Within HSE06 hybrid DFT, K$_{2}$Na$_{2}$SeTe in P4mm is found to have a theoretical widest gap near the Fermi level of 2.734 eV and a theoretical gap between filled and empty levels of 2.734 eV.
The As$_{\mathrm{Ge}}$ defect (site 3 of 3) in Si$_{4}$CGe$_{3}$ in C2 (1 in 24) was studied in r2SCAN meta-GGA, where its theoretical widest gap near the Fermi level equals 0.601 eV and its theoretical gap between filled and empty levels equals 0.000 eV.
The Va$_{\mathrm{Se}}^{0}$ defect (site 1 of 3) in Pb$_{5}$SnSe$_{3}$Te$_{3}$ in Cm (36-atom cell) was studied in HSE06 hybrid DFT, where its theoretical widest gap near the Fermi level equals 0.487 eV and its theoretical gap between filled and empty levels equals 0.487 eV.
Within HSE06+D3(BJ), the Br$_{\mathrm{S}}$ defect (site 3 of 7) in ZrSn$_{3}$S$_{7}$Se in P1 (1 in 14) is found to have a theoretical widest gap near the Fermi level of 0.532 eV and a theoretical gap between filled and empty levels of 0.000 eV.
Within PBEsol+U, the Pd$_{\mathrm{Ca}}$ defect in calcium aluminum oxide Ca$_{2}$Al$_{2}$O$_{5}$ in Ima2 (1 in 8) (remark: doubtful) is found to have a theoretical widest gap near the Fermi level of 1.865 eV.
Within HSE06 hybrid DFT, the Te$_{\mathrm{Ta}}$ defect in beta-TaNO in P2$_{1}$/c (25% Te) is found to have a theoretical widest gap near the Fermi level of 0.622 eV and a theoretical gap between filled and empty levels of 0.000 eV. In experiments on undoped TaNO (P21/c), the band gap is 2.4 eV (powder, diffuse reflectance).
Within HSE06 hybrid DFT, the Ga$_{\mathrm{Al}}^{0}$ defect (next to 2 As and 2 P) in Ga$_{2}$Al$_{2}$P$_{3}$As in Pm (32-atom cell) is found to have a theoretical widest gap near the Fermi level of 2.051 eV and a theoretical gap between filled and empty levels of 2.051 eV.
the rubidium gold zinc sulfide RbAuZnS$_{2}$ in C2/m was studied in HSE06 hybrid DFT, where its theoretical widest gap near the Fermi level equals 2.737 eV and its theoretical gap between filled and empty levels equals 2.737 eV.
The Mg$_{\mathrm{Zn}}^{0}$ defect in magnesium cadmium zinc telluride Mg$_{2}$Cd$_{2}$ZnTe$_{5}$ in Cm (40-atom cell) was studied in DD-RSH-CAM, where its theoretical widest gap near the Fermi level equals 2.367 eV and its theoretical gap between filled and empty levels equals 2.367 eV.
The Pt$_{\mathrm{Be}}$ defect in wurtzite-derived BeSiN$_{2}$ (1 in 8) was studied in r2SCAN meta-GGA, where its theoretical widest gap near the Fermi level equals 2.698 eV and its theoretical gap between filled and empty levels equals 0.539 eV.
Within r2SCAN meta-GGA, the Al$_{\mathrm{Cd}}$ defect in cadmium mercury zinc selenide Cd$_{2}$HgZnSe$_{4}$ in Amm2 (1 in 8) is found to have a theoretical widest gap near the Fermi level of 0.592 eV and a theoretical gap between filled and empty levels of 0.000 eV.
Within r2SCAN meta-GGA, the F$_{\mathrm{O}}$ defect (site 1 of 5) in CoC$_{14}$N$_{2}$H$_{18}$O$_{5}$ in Pm (1 in 5) is found to have a theoretical widest gap near the Fermi level of 1.025 eV and a theoretical gap between filled and empty levels of 0.589 eV.
Within sX-LDA, the Se$_{\mathrm{S}}^{0}$ defect in Sn$_{2}$SSe$_{3}$ in Pmn2$_{1}$ (24-atom cell) is found to have a theoretical widest gap near the Fermi level of 0.895 eV and a theoretical gap between filled and empty levels of 0.895 eV.
Hg$_{4}$S$_{3}$Se in P3m1 was studied in HISS, where its theoretical widest gap near the Fermi level equals 0.552 eV and its theoretical gap between filled and empty levels equals 0.552 eV.
Within HSE06 hybrid DFT, the Va$_{\mathrm{Pb}}^{0}$ defect (site 3 of 3) in Pb$_{3}$Sn$_{2}$Se$_{4}$Te in Cm (30-atom cell) is found to have a theoretical widest gap near the Fermi level of 0.717 eV and a theoretical gap between filled and empty levels of 0.000 eV.
Within HSE06 hybrid DFT, CoSi31 in P1 (middle pair) (remark: doubtful) is found to have a theoretical widest gap near the Fermi level of 0.359 eV and a theoretical gap between filled and empty levels of 0.359 eV.
Within r2SCAN meta-GGA, the Cu$_{\mathrm{i}}^{0}$ defect in barium scandium oxide Ba$_{2}$Sc$_{2}$O$_{5}$ in Ima2 (36-atom cell) is found to have a theoretical widest gap near the Fermi level of 1.381 eV and a theoretical gap between filled and empty levels of 0.852 eV.
Within r2SCAN meta-GGA, the copper cadmium tin telluride Cu$_{2}$CdSnTe$_{4}$ in I$\bar{4}$2m (remark: doubtful) is found to have a theoretical widest gap near the Fermi level of 0.458 eV.
Within HSE06 hybrid DFT, Pd substituting for Sn in Ca2SnO4 in Pbam (1 in 4) is found to have a theoretical widest gap near the Fermi level of 3.244 eV and a theoretical gap between filled and empty levels of 3.244 eV. Measurements on undoped Ca2SnO4 (Pbam) find a band gap of 5.05 eV.
A neutral Sn-on-Ge antisite (site 1 of 5) in Sn2Ge5Si in Pmm2 (32-atom cell) was studied in PBEsol0, where its theoretical widest gap near the Fermi level equals 0.655 eV and its theoretical gap between filled and empty levels equals 0.655 eV.
A substitutional Zn impurity at the B site (site 2 of 2) in Al4B3As7 in Imm2 (1 in 6) was studied in BEEF-vdW, where its theoretical widest gap near the Fermi level equals 0.760 eV and its theoretical gap between filled and empty levels equals 0.000 eV.
Within PBE0, As$_{2}$S$_{5}$ in Fdd2 is found to have a theoretical widest gap near the Fermi level of 3.810 eV and a theoretical gap between filled and empty levels of 3.810 eV. Experimentally, As2S5 (amorphous) has an optical gap of 2.2 eV (optical absorption edge).
A substitutional Lu impurity at the Ba site in 2H-barium nickel trioxide in P63/mmc (1 in 6) was studied in r2SCANh, where its theoretical widest gap near the Fermi level equals 2.239 eV, its theoretical gap between filled and empty levels equals 2.239 eV, its net spin moment of the cell equals 1 μB and its largest spin moment on one atom equals 0.888 μB.
Within WC, the Cd$_{\mathrm{Al}}$ defect (next to 4 As) in Al$_{3}$BP$_{2}$As$_{2}$ in Pmm2 (1 in 12) is found to have a theoretical widest gap near the Fermi level of 0.523 eV and a theoretical gap between filled and empty levels of 0.000 eV.